Computed values

Task: estimate the LDA result for a 2D form of orthorhombic MgO2Sn (Aem2, orthorhombic) (2L) (remark: doubtful: the cell isn't fully relaxed).
Answer: calculated bandgap 1.25 eV

Q: What does r2SCAN give for neutral interstitial titanium in monoclinic ordered Zr0.25Ti0.75O2 (P2, monoclinic) (24-atom cell, μi = μi(pure element)) (remark: doubtful)?
A: The energy of formation is 0.20 eV.

Task: estimate the PBEsol result for tantalum at the titanium position in CSnTi2 MAX phase (doped with 25% tantalum).
Answer: electronic density of states near the Fermi level (within about 0.4 eV) 0.493 states/eV per atom

Q: What does PBE give for a (010)-oriented monoclinic BiGe2SbTe5 surface (Cm, monoclinic) (6.2 Å thick)?
A: The ionisation energy is 4.61 eV.

Task: estimate the PBE result for a neutral aluminum monovacancy (next to 10 Al, 1 Cu and 1 Ta) in triclinic Al10CuTa (P-1, triclinic) (calculated in a cell of 36 atoms).
Answer: electronic density of states near the Fermi level (within about 0.4 eV) 0.383 states/eV per atom

Q: What does PBEsol give for neutral interstitial nitrogen in gallium(III) nitride (GaN) (N-rich limit, 36-atom supercell)?
A: The energy of formation is 4.59 eV.

Task: estimate the PBEsol result for a (010)-oriented orthorhombic AuPdSn8 surface (C222, orthorhombic) (17.3 Å thick).
Answer: work function Φ 4.06 eV

Task: estimate the LDA result for a (100)-oriented orthorhombic NiSiTi surface (9.2 Å thick).
Answer: work function Φ 4.80 eV

Q: What does PBEsol give for a neutral carbon antisite on the silicon site (site 1 of 2) in trigonal CGe5Si2 (P3m1, trigonal) (32-atom cell, μi = μi(pure element))?
A: The energy of formation is 1.60 eV.

Q: What does r²SCAN+rVV10 give for the (11-20) facet of hexagonal titanium arsenide (TiAs) (P63/mmc, hexagonal) (7.3 Å thick)?
A: The work function Φ is 4.51 eV.

Q: What does WC give for Ti3AlC2 (P63/mmc) (remark: doubtful: the average over energy may be far from the value at the Fermi level itself, and can even change the other way)?
A: The electronic density of states near the Fermi level (within about 0.4 eV) is 0.319 states/eV per atom.

Task: estimate the HSE06@PBE result for the (100) surface of rutile-type ZrO2 (P42/mnm) (7.4 Å film).
Answer: calculated Eg^dir 5.576 eV
As measured, bulk ZrO2 (monoclinic, P21/c) has a smallest direct gap of 5.3 eV (electron energy loss spectroscopy).

Q: What does revTPSS give for monoclinic Hf2In2O7 (C2/m, monoclinic) (remark: doubtful: it includes the strain energy of another functional's geometry)?
A: The formation energy per atom is -2.48 eV per atom.

Task: estimate the r2SCAN result for gold at the nickel position in hexagonal NiPd (P-6m2, hexagonal) (1 of 18 replaced) (remark: doubtful: it includes the strain energy of another functional's geometry).
Answer: substitutional energy -0.50 eV

Task: estimate the PBE result for gallium at the silicon position (site 1 of 8) in monoclinic NiPd2Pt5Si8 (Pm, monoclinic) (doped with 6.25% gallium).
Answer: lattice parameter along the a axis 6.023 angstrom, cell parameter along the b axis 3.566 angstrom, cell length c 11.16 angstrom, mean distance between the dopant and its 8 nearest neighbours 2.635 angstrom and relative change in volume per atom 0.362 %

Q: What does r2SCAN give for the (110) surface of vacancy-ordered double perovskite Cs2SnCl6 (Fm-3m) (14.6 Å film)?
A: The average nearest-neighbor distance is 2.711 angstrom, the separation of the film's two opposite outermost atomic planes is 14.47 angstrom and the shortest interatomic distance is 2.425 angstrom.

Q: What does PBE give for a (100)-oriented monoclinic MoPt4V surface (C2/m, monoclinic) (4.2 Å thick)?
A: The electronic density of states near the Fermi level (within about 0.2 eV) is 1.986 states/eV per atom.

Q: What does LDA give for I substituting for Se (site 1 of 2) in Ge4SSe2Te (Pm) (1 in 8) (remark: doubtful: it includes the strain energy of another functional's geometry)?
A: The substitutional energy is 0.38 eV.

Task: estimate the PBE+D3(BJ) result for P substituting for Se (site 1 of 2) in InGa3Se2S2 (P3m1) (1 in 8).
Answer: lattice parameter along the a axis 3.763 angstrom, cell length c 15.42 angstrom, mean distance between the dopant and its 3 nearest neighbours 2.322 angstrom and relative change in volume per atom -1.744 %

Task: estimate the LDA result for a neutral Hf vacancy in FeB-type HfSi (Pnma) (32-atom cell, Hf-rich) (remark: doubtful: it includes the strain energy of another functional's geometry).
Answer: energy of formation 3.86 eV

Q: What does r2SCAN give for a 2D form of trigonal STeTi (P3m1, trigonal) (2L)?
A: The calculated bandgap is 0.00 eV.

Q: What does PET-OMat-S (machine-learned potential) give for YSc3In3N7 (R3m)?
A: The bulk modulus B0 is 173 GPa.

Q: What does vdW-DF-C09 give for neutral interstitial copper in hexagonal CuGeLa3Se7 (P63, hexagonal) (24-atom cell, μi = μi(pure element)) (remark: doubtful: it includes the strain energy of another functional's geometry)?
A: The energy of formation is 1.40 eV.

Q: What does PBE give for rhombohedral ordered In0.6Ga0.4P0.8As0.2 (R3m, rhombohedral)?
A: The atomic volume is 24.8 Å³/atom.

Q: What does rev-vdW-DF2 give for oxygen at the chlorine position (3-fold site) in cotunnite-type tin(II) chloride (1 of 16 replaced)?
A: The cell spin magnetic moment is 1 μB and the largest atomic spin magnetic moment is 0.273 μB.

Q: What does PBEsol give for boron at the carbon position in monoclinic CN2Nb2Ta (C2, monoclinic) (biaxially strained by +2.4% in the ordered crystal's own (100) plane, 1 out of 4) (remark: doubtful: it includes the strain energy of another functional's geometry)?
A: The substitutional energy is 1.21 eV.

Task: estimate the PBEsol result for a slab cut parallel to the (110) plane of cesium hexabromoplatinate (Cs2PtBr6) (about 8 Å thick, with fluorine in place of the outermost bromine).
Answer: average nearest-neighbor distance 2.467 angstrom, out-of-plane distance between the outermost atoms 5.553 angstrom and nearest-neighbour separation between a substitutional atom and the host film 2.005 angstrom

Q: What does PBE+D3(BJ) give for Bi substituting for Ge (site 2 of 2) in Ge2SiN4 (P21/m) (1 in 8) (remark: doubtful: it includes the strain energy of another functional's geometry)?
A: The substitutional energy is 4.91 eV.

Task: estimate the PBEsol result for orthorhombic AgCoGeSi (Pmc21, orthorhombic).
Answer: mass density 7.657 g cm⁻³, average nearest-neighbor distance 2.348 angstrom, lattice parameter along the a axis 3.449 angstrom, cell parameter along the b axis 6.307 angstrom, cell length c 5.334 angstrom and mean separation ⟨d⟩ between silicon and its 2 closest neighbors 2.279 angstrom

Q: What does PBEsol give for tungsten at the tantalum position in tetragonal BO4Ta (I41/amd, tetragonal) (1 of 6 replaced)?
A: The cell spin magnetic moment is 0.999 μB.

Task: estimate the RPBE+D3 result for a 2D form of monoclinic ordered Mg0.5Cd0.5ClBr (Cm, monoclinic) (3L) (remark: doubtful).
Answer: electron affinity (EA) 3.54 eV

Task: estimate the PBE+D3(BJ) result for a neutral sulfur monovacancy in monoclinic PtSSe (P21/m, monoclinic) (calculated in a cell of 24 atoms) (remark: doubtful: the average over energy may be far from the value at the Fermi level itself, and can even change the other way).
Answer: electronic density of states near the Fermi level (within about 0.4 eV) 0.267 states/eV per atom